Simulation summary

Crystal & Symmetry & Case & Theory & Calculated band-gap energy [eV] & experimental value \\
\hline
rhombohedral LiLaNCl & R3m, #160 & - & HSE06 & 3.25 & - \\
monoclinic RbTlCuAuI4 & C2, #5 & uniaxial strain ε = -1% along [100] & rev-vdW-DF2 & 1.95 & - \\
tetragonal Ti2NiB2 & P4/mbm, #127 & in the Ti2RuB2 lattice & HSE06 & 0.00 & - \\
In4NP3 & R3m & +3% biaxial strain in the (0001) plane, other dimensions held & HSEsol & 0.00 & - \\
tetragonal Pd4Se & P-42_1c, #114 & uniaxial strain ε = +3.6% along [001] & LAK & 0.00 & unstrained Pd4Se (P-421c): band gap = 0 eV (a metal, no gap) \\
LaZn2GaGe & Imm2 & - & HSE12s+SOC & 0.00 & - \\
monoclinic Y2CuAl3 & Cm, #8 & - & r2SCAN+SOC & 0.00 & - \\
orthorhombic TaMoSi & Cmcm, #63 & - & HSEsol+SOC & 0.00 & - \\
cubic YPd2Sn & Fm-3m, #225 & at 2.5 GPa & HSEsol & 0.00 & YPd2Sn (Fm-3m) at ambient pressure: band gap = 0 eV (a metal, no gap) \\
monoclinic Sc4SeS5 & Pm, #6 & - & LDA & 1.17 & - \\
BaMg2AgGa & I4mm & on the lattice of BaMg2InGa & HSE06 & 0.00 & - \\
orthorhombic CaAuC2 & Amm2, #38 & - & r2SCAN+rVV10 & 0.00 & - \\